Hf2Ti2N3 in I4/mmm was studied in GGA-PBEsol (remark: without LO-TO splitting), where its maximum zone-center phonon frequency (no LO-TO splitting) equals 711 cm^-1. Within DFT-LDA, Fe9Ge in C2/m is found to have a total magnetic moment per atom of 2.0 Bohr magnetons per atom. RhCo5 in P4/mmm (on the lattice of RhCu5) was studied in SevenNet-l3i5 (machine-learned potential) (remark: without LO-TO splitting), where its maximum zone-center phonon frequency (no LO-TO splitting) equals 201 cm^-1. Ta3Te4 in P6_3/m was studied in r²SCAN (remark: without LO-TO splitting), where its maximum zone-center phonon frequency (no LO-TO splitting) equals 207 cm^-1. Within r²SCAN, Ca2AuIn in P4/mmm (remark: doubtful: the k-mesh, or the interpolation on it, may be too coarse) is found to have an a-axis lattice constant of 3.637 Å and a lattice constant c of 7.842 Å. Within GGA-PBEsol, NbWRu6Si4 in I4/mmm (at 6 GPa) is found to have a calculated band gap of 0.0 eV. cadmium tetraphosphide in P2_1/c was studied in GGA-PBEsol, where its formation energy from the elements equals -0.1 eV atom⁻¹. Within MACE-MPA-0 (machine-learned potential), CuInPd in P2_1/m is found to have an isotropic shear modulus μ (Hill approximation) of 31.20 GPa, a Hill-averaged Young's modulus of 85.84 GPa, a Poisson's ratio νH in the Hill approximation of 0.376, a polycrystalline P-wave velocity of 3.997 km s⁻¹, a vt (polycrystal) of 1.784 km s⁻¹ and a θD from the mean sound velocity of 237.4 K. Within GGA-PBEsol, AgZnVO4 in I-4 (+1.6% biaxial strain in the (100) plane) is found to have a volume per atom of 15 Å³/atom. TiMoC2 in R3m was studied in GGA-PBEsol, where its formation energy from the elements equals -0.6 eV atom⁻¹. Cs2Al2P2S in C2/m (+2% biaxial strain in the (001) plane) was studied in GGA-PBEsol, where its E(ε) − E(0) equals 5.066 meV per atom and its avg. in-plane stress (+ = tension) equals 1.443 GPa. VRu2Mg in Fm-3m (at 10 GPa) was studied in MS2, where its DOS within ~0.2 eV of EF equals 0.796 states/eV per atom and its avg. Fermi velocity vF equals 3.748 10⁵ m/s. Within optPBE-vdW, TaMoN in P4/nmm is found to have a volume per atom of 13 Å³/atom. When TaMoN (P4/nmm) is measured, the volume is 12.34 Å³/atom (diffraction). Within GGA-PBEsol, Sc2HfAlC in P4/mmm is found to have a softest optical mode frequency at q = 0 (negative if unstable) of 160.4 cm^-1, an ab-plane electron-phonon resistivity at 300 K of 26.08 uOhm cm, a ρph(300 K) along c of 20.43 uOhm cm, an electron-phonon interaction constant lambda of 0.203 and an electronic mean free path at T = 300 K of 8.889 nm. Within HSE, δ′-dititanium nitride (-3% biaxial strain in the (100) plane) is found to have a softest optical mode frequency at q = 0 (negative if unstable) of 232.8 cm^-1. Within r²SCAN, Cu2SnSiS4 in I-42m (on the lattice of Cu2CoSiS4) is found to have a softest optical mode frequency at q = 0 (negative if unstable) of -100.1 cm^-1. Ba2CdB2O6 in C2/m was studied in GGA-PBEsol, where its εs equals 13. CuAu-type NbIr was studied in r²SCAN, where its DOS within ~0.2 eV of EF equals 0.769 states/eV per atom and its avg. Fermi velocity vF equals 6.439 10⁵ m/s. Within r²SCAN, InAl5 in P4/mmm is found to have an ab-plane electron-phonon resistivity at 300 K of 3.852 uOhm cm, a ρph(300 K) along c of 5.003 uOhm cm, an electron-phonon interaction constant lambda of 0.555 and an electronic mean free path at T = 300 K of 14.67 nm. Be2SSe in P-4m2 (-1% biaxial strain in the (100) plane) was studied in r²SCAN, where its softest optical mode frequency at q = 0 (negative if unstable) equals 192.3 cm^-1, its orientation-averaged phonon thermal conductivity at 300 K equals 83.31 W m-1 K-1, its phonon thermal conductivity perpendicular to the c-axis at 300 K equals 89.92 W m-1 K-1, its c-axis lattice thermal conductivity at 300 K equals 70.09 W m-1 K-1 and its isotopically pure lattice thermal conductivity κ_pure at 300 K, averaged over x, y and z equals 109.8 W m-1 K-1. Within LDA+SOC, Zr2AgAl in Pmm2 is found to have a DOS within ~0.2 eV of EF of 0.764 states/eV per atom and an avg. Fermi velocity vF of 2.931 10⁵ m/s. Within GGA-PBEsol, Nb3Pd in Pm-3n is found to have a volume per atom of 17 Å³/atom. Rb2Pt3Te4 in Fmmm was studied in DFT-LDA, where its formation energy from the elements equals -0.6 eV atom⁻¹. Within SCAN+rVV10, chalcopyrite CGSe (remark: doubtful: it includes the strain energy of another functional's geometry) is found to have a formation energy from the elements of -0.5 eV atom⁻¹. Measurements on it find a formation enthalpy of -316.6 kJ/mol.